Simulation summary

Ag₂La₄O [#139] by WC => near-Fermi-level density of states (DOS, window half-width ≈ 0.2 eV) 0.814 states/eV per atom
AlRu₂Nb [#225], +1% [111] uniaxial strain by r2SCAN+rVV10 => average volume per atom 14.6 Å3/atom [measured: unstrained AlRu2Nb (Fm-3m): volume = 14.43 Å³/atom (diffraction)]
LaHf2Al4 [I4/mmm], on the lattice of LaNb2Al4 by DFT-PBEsol => near-Fermi-level density of states (DOS, window half-width ≈ 0.2 eV) 0.884 states/eV per atom
SnCa₂F₈ [#12] by DFT-r2SCAN => average nearest-neighbor distance around Ca (CN = 8) 2.388 Å